Calculated properties

AgCuCl2 in P3m1, +3.6% biaxial strain in the (0001) plane by r²SCAN (remark: doubtful) -> hole conductivity effective mass (directional harmonic mean) 1.186 m₀
ordered Na0.5Li0.5S in P3m1, trigonal, +0.75% isotropic strain within the (0001) plane by WC -> hole conductivity effective mass (directional harmonic mean) 1.445 m₀
rock-salt NaBr in Fm-3m, at 1.5 GPa by r²SCAN -> hole conductivity effective mass (directional harmonic mean) 0.974 m₀, melting point 1258 K; vs experiment: NaBr (Fm-3m) at ambient pressure: melting point 1020 K (CRC Handbook value)
ordered Ge0.75Si0.25O2 in R-3, rhombohedral by PBE+D3 -> hole conductivity effective mass (directional harmonic mean) 0.805 m₀
monoclinic GaAlO3 in C2/m, +5.4% shear strain between [001] and [010] by GGA-PBEsol (remark: doubtful) -> hole conductivity effective mass (directional harmonic mean) 4.149 m₀
HfSnO4 in P-4m2, at 3 GPa by DFT-LDA -> hole conductivity effective mass (directional harmonic mean) 1.605 m₀
CuGaSSe in Cc, +1.2% biaxial strain in the (100) plane by AM05+U -> hole conductivity effective mass (directional harmonic mean) 0.312 m₀, elastic strain energy 2.453 meV atom⁻¹, average in-plane stress (σxx + σyy)/2 (tensile > 0) 1.662 GPa
ZrSnO3 in P4mm, tetragonal by GGA-PBEsol -> hole conductivity effective mass (directional harmonic mean) 0.502 m₀, E − E(Pm-3m) -99.22 meV atom⁻¹
HfGe2SiO8 in P3, trigonal by GGA-PBE (remark: doubtful) -> hole conductivity effective mass (directional harmonic mean) 2.734 m₀
GaAl3N4 in Cm, -1.5% biaxial strain in the (001) plane by DFT-LDA -> hole conductivity effective mass (directional harmonic mean) 0.688 m₀, elastic strain energy 5.980 meV atom⁻¹, average in-plane stress (σxx + σyy)/2 (tensile > 0) -6.259 GPa
Ga2AlPAs2 in Imm2, +0.5% biaxial strain in the (001) plane by RPBE -> hole conductivity effective mass (directional harmonic mean) 0.167 m₀, elastic strain energy 0.406 meV atom⁻¹, average in-plane stress (σxx + σyy)/2 (tensile > 0) 0.548 GPa
NdOBr in Cmme, -0.75% uniaxial strain along [100] by GGA-PBEsol (remark: doubtful: the gap is so narrow that the bands may be inverted) -> hole conductivity effective mass (directional harmonic mean) 8.337 m₀
ordered CdSe0.5S0.5 in Pmn21, orthorhombic, +1.5% isotropic strain within the (001) plane by r²SCAN -> hole conductivity effective mass (directional harmonic mean) 0.325 m₀, elastic strain energy 1.611 meV atom⁻¹, average in-plane stress (σxx + σyy)/2 (tensile > 0) 0.632 GPa
Sn2CaSrO6 in Fm-3m, cubic, under an applied pressure of 2.5 GPa by GGA-PBE (remark: doubtful) -> hole conductivity effective mass (directional harmonic mean) 0.986 m₀
Hg2B2O5 in P-1, triclinic, cell parameters taken from Cd2B2O5 by GGA-PBEsol -> hole conductivity effective mass (directional harmonic mean) 3.164 m₀
4H-Si in P63/mmc, +2% biaxial strain in the (11-20) plane by GGA-PBEsol (remark: doubtful: the gap is so narrow that the bands may be inverted) -> hole conductivity effective mass (directional harmonic mean) 0.267 m₀; vs experiment: unstrained Si (Fd-3m): hole mass 0.49 m_e (300 K)
α-Bi2SeO5, -4.5% isotropic strain within the (100) plane by DFT-LDA -> hole conductivity effective mass (directional harmonic mean) 2.055 m₀
ordered Ge2.5Si0.5N4 in Pm, monoclinic, +2% isotropic strain within the (100) plane by GGA-PBEsol -> hole conductivity effective mass (directional harmonic mean) 1.370 m₀, elastic strain energy 10.34 meV atom⁻¹, average in-plane stress (σxx + σyy)/2 (tensile > 0) 6.744 GPa
cubic CsTlCl3 in Fm-3m, -1.5% uniaxial strain along [111] by DFT-LDA -> hole conductivity effective mass (directional harmonic mean) 0.474 m₀, elastic strain energy 0.236 meV atom⁻¹, uniaxial stress σ (positive in tension) -0.149 GPa
Zn2TlNaF6 in Pmm2, orthorhombic, under an applied pressure of 7.5 GPa by GGA-PBEsol (remark: doubtful) -> hole conductivity effective mass (directional harmonic mean) 1.211 m₀
Ti2PbSiO8 in P3m1, trigonal, under an applied pressure of 3 GPa by DFT-LDA (remark: doubtful) -> hole conductivity effective mass (directional harmonic mean) 1.895 m₀
ordered Ti0.5Zr0.5O2 in R-3m, rhombohedral by GGA-PBEsol -> hole conductivity effective mass (directional harmonic mean) 0.635 m₀
MgSiN2 in P3m1, trigonal by GGA-PBEsol (remark: doubtful) -> hole conductivity effective mass (directional harmonic mean) 0.961 m₀
Ca3GeSe4 in Pmmm, orthorhombic by r²SCAN -> hole conductivity effective mass (directional harmonic mean) 0.440 m₀
YTaO4 in P-4m2 by GGA-PBEsol -> hole conductivity effective mass (directional harmonic mean) 1.349 m₀
ordered Al0.25Ga0.75N in P-43m, cubic, cell parameters taken from Sc3AlN4 by DFT-LDA -> hole conductivity effective mass (directional harmonic mean) 0.311 m₀
Al2Si2O7 in Fd-3m, at 6 GPa by r²SCAN -> hole conductivity effective mass (directional harmonic mean) 1.415 m₀
Li8PtO6 in R-3, at 2.5 GPa by GGA-PBEsol -> hole conductivity effective mass (directional harmonic mean) 2.426 m₀
SnGeSi2O8 in Cmm2 by GGA-PBEsol -> hole conductivity effective mass (directional harmonic mean) 1.385 m₀, polycrystalline shear modulus in the Voigt-Reuss-Hill approximation 146.4 GPa, polycrystalline Young's modulus (Hill) 366.5 GPa
AlSc5N6 in P-6m2, hexagonal by r2SCAN+rVV10 -> hole conductivity effective mass (directional harmonic mean) 0.378 m₀, polycrystalline shear modulus in the Voigt-Reuss-Hill approximation 76.90 GPa, polycrystalline Young's modulus (Hill) 201.6 GPa, ν (Hill average) 0.311
WHfO5 in Pmn21, orthorhombic, -2% isotropic strain within the (010) plane by RPBE -> hole conductivity effective mass (directional harmonic mean) 1.538 m₀
In2AlGaSSe3 in P3m1, +1.6% uniaxial strain along [1-100], other dimensions held by PBE+D3(BJ) -> hole conductivity effective mass (directional harmonic mean) 0.227 m₀, elastic strain energy 1.482 meV atom⁻¹, uniaxial stress σ (positive in tension) 1.196 GPa